* monoclinic Zn$_{2}$GaAl$_{3}$O$_{8}$ (No. 8): mBJ (remark: doubtful) hole effective mass (harmonic mean over directions) 1.924 m_0
* orthorhombic YAgS$_{2}$O$_{8}$ (No. 38): MACE-MPA-0 (machine-learned potential) cell volume per atom 13.2 A^3/atom
* trigonal Ga$_{2}$PAs (No. 156), at 1.5 GPa: r²SCAN cell volume per atom 21.3 A^3/atom
* monoclinic HgIn$_{2}$As$_{2}$Br$_{2}$ (No. 5), +3.38% shear strain between [001] and [010]: GGA-PBEsol calculated bandgap energy 1.21 eV
* monoclinic ScBiFe$_{2}$O$_{6}$ (No. 12): PBE+U electronic DOS in a window of about ±0.2 eV centered on the Fermi energy 0.187 states/eV per atom, DOS spin polarization near E$_{F}$ -18.91 %, highest spin magnetic moment among all atomic sites 4.100 Bohr magnetons
* orthorhombic La$_{2}$FeNiGa$_{4}$ (No. 38), +1.2% biaxial strain in the (001) plane: GGA-PBE net magnetization 0.26 μB/atom
* TaTi2C2Si (P3m1): r²SCAN cell volume per atom 12.3 A^3/atom
* hexagonal MgZn$_{2}$O$_{3}$ (No. 186): LAK (remark: doubtful: it includes the strain energy of another functional's geometry) energy per atom referenced to the P3m1-ordered phase with 33% unlike pairs -0.333 meV per atom
* hexagonal InSn (No. 194), -0.5% biaxial strain in the (11-20) plane: MACE-MPA-0 (machine-learned potential) (remark: without LO-TO splitting) top zone-centre optical mode 117 cm⁻¹
* pyrochlore Cd$_{2}$Nb$_{2}$O$_{7}$: GGA-PBEsol a-axis length 10.37 Å, crystal density 6.226 g/cm³, average nearest-neighbor distance ⟨d$_{NN}$⟩ 2.041 Å; vs expt.: a = 10.372 Å (cubic, 298 K), density 6.28 g/cm³ (cubic, 298 K)
* trigonal Ga$_{2}$Pb (No. 164): GGA-PBEsol cell volume per atom 22.8 A^3/atom
* hexagonal Ga$_{2}$TeSe (No. 187): HSE calculated smallest direct gap 0.817 eV; vs expt.: GaTe0.5Se0.5 (alloy, monoclinic, C2/m): band gap 1.8 eV (nanostructure, photoluminescence)
* Pb2SSeTe2 (C2/m): GGA-PBE enthalpy of formation -0.03 eV/atom
* TaVCSn (Pmm2): GGA-PBE cell volume per atom 17.5 A^3/atom
* trigonal NaLiS$_{2}$ (No. 156), +1.5% biaxial strain in the (0001) plane: GGA-PBEsol cell volume per atom 19.4 A^3/atom
* hexagonal GdCuSn (No. 186), +2% uniaxial strain along [1-100]: GGA-PBE a-axis length 4.636 Å, unit cell dimension c 7.351 Å, crystal density 8.347 g/cm³, average nearest-neighbor distance ⟨d$_{NN}$⟩ 2.805 Å, shortest Cu–neighbor distance in the first coordination shell 2.722 Å, maximum first-shell Cu–neighbour separation r$_{max}$ 3.041 Å; vs expt.: unstrained GdCuSn (P63mc): a = 4.533, c = 7.373 Å (polycrystal, 295 K, powder X-ray diffraction)
* monoclinic Sn$_{6}$C$_{5}$Ge (No. 8): PET-OMat-S (machine-learned potential) bulk modulus 94 GPa
* rhombohedral MnCoSn$_{2}$O$_{6}$ (No. 146), -2.4% biaxial strain in the (0001) plane: GGA-PBE net magnetization 0.19 μB/atom
* TiO2-II (Pbcn), +1% biaxial strain in the (100) plane: LDA hole effective mass (harmonic mean over directions) 1.006 m_0, strain energy per atom 1.782 meV per atom, average of the two in-plane principal stresses (tension taken as positive) 3.096 GPa; vs expt.: unstrained TiO2 (anatase, I41/amd): hole mass 0.8 m_e (298 K)
* rutile GeO$_{2}$ (No. 136): GGA-PBE a-axis length 4.486 Å, unit cell dimension c 2.908 Å, crystal density 5.937 g/cm³, average nearest-neighbor distance ⟨d$_{NN}$⟩ 1.901 Å, minimum nearest-neighbour distance for Ge 1.901 Å; vs expt.: a = 4.395, c = 2.852 Å (argutite (tetragonal)), density 6.26 g/cm³ (rutile, X-ray)
* RhCu (Pm-3m): GGA-PBEsol cell volume per atom 12.6 A^3/atom
* orthorhombic TaV$_{2}$W$_{3}$ (No. 65), -0.75% uniaxial strain along [100]: LDA a-axis length 3.078 Å, unit-cell parameter b 4.461 Å, unit cell dimension c 12.91 Å, crystal density 15.63 g/cm³, average nearest-neighbor distance ⟨d$_{NN}$⟩ 2.604 Å, shortest V–neighbor distance in the first coordination shell 2.582 Å
* WSeTe, 2D sheet: LDA (remark: doubtful) electron affinity 4.06 eV
* tetragonal GeSi$_{5}$N$_{8}$ (No. 82), +3% biaxial strain in the (001) plane, other dimensions held: GGA-PBE calculated bandgap energy 3.04 eV
* trigonal Hf$_{3}$Zr$_{3}$Al$_{6}$C$_{10}$ (No. 156), +4.5% biaxial strain in the (11-20) plane: r²SCAN a-axis length 3.430 Å, unit cell dimension c 28.72 Å, crystal density 6.398 g/cm³, average nearest-neighbor distance ⟨d$_{NN}$⟩ 2.161 Å, shortest Zr–neighbor distance in the first coordination shell 2.322 Å, maximum first-shell Zr–neighbour separation r$_{max}$ 2.662 Å
* CuPt-ordered GaAlAs$_{2}$: GGA-PBE crystal density 4.333 g/cm³, average nearest-neighbor distance ⟨d$_{NN}$⟩ 2.483 Å, a-axis length 4.058 Å, unit cell dimension c 19.87 Å, average As-site bond length (4 nearest neighbors) 2.485 Å
* cubic AlN (No. 216): GGA-PBE crystal density 3.183 g/cm³, average nearest-neighbor distance ⟨d$_{NN}$⟩ 1.908 Å, a-axis length 4.406 Å, average Al-site bond length (4 nearest neighbors) 1.908 Å; vs expt.: a = 4.38 Å (zincblende, metastable polytype); AlN (wurtzite, P63mc): density 3.26 g/cm³ (300 K)
* cubic CdZnIn$_{4}$O$_{8}$ (No. 216): GGA-PBEsol G$_{H}$ 50.52 GPa, Hill-averaged Young's modulus 135.7 GPa, elastic modulus C$_{11}$ 193.8 GPa, elastic modulus C$_{12}$ 119.9 GPa, elastic modulus C$_{44}$ 62.29 GPa
* InGaAl₄N₆ (Cm), -2.25% uniaxial strain parallel to [100]: PET-MAD-S 1.6 (machine-learned potential) cell volume per atom 11.3 A^3/atom
* monoclinic WMoS$_{2}$Se$_{2}$ (No. 6), +3% biaxial strain in the (001) plane: HSE06@PBE calculated smallest direct gap 1.737 eV; vs expt.: WMoS2Se2 (alloy, P63/mmc): optical gap 1.74 eV (nanostructure, UV-Vis absorbance)
* monoclinic Al$_{2}$PAs (No. 8): GGA-PBE hole effective mass (harmonic mean over directions) 0.328 m_0, G$_{H}$ 43.37 GPa, Hill-averaged Young's modulus 109.0 GPa, Poisson's ratio (Voigt–Reuss–Hill average) 0.257, empirically estimated Vickers hardness 6.549 GPa
* B2 TiPt: LDA electronic DOS in a window of about ±0.2 eV centered on the Fermi energy 1.332 states/eV per atom, average Fermi velocity 4.165 10⁵ m/s